Calculated properties

cubanite (CuFe2S3) [Pnma] by r2SCANh => m<sub>spin</sub>(Fe) 3.46 Bohr magnetons [experiment: ordered moment 3.2 μB (for Fe, roughly)]
copper iron sulfide [I-42d], r²SCAN-relaxed geometry by r2SCAN0 => computed electronic band gap 2.62 eV [experiment: band gap 0.53 eV]
cotunnite (PbCl2) [Pnma] by optB88-vdW => formation energy -1.41 eV/atom [experiment: formation enthalpy -359.1 kJ/mol (C23, 298 K)]
CeCoIn5 [P4/mmm, no. 123] by AM05 => m<sub>spin</sub>(Ce) 0.00 Bohr magnetons, m<sub>spin</sub>(Co) 0.00 Bohr magnetons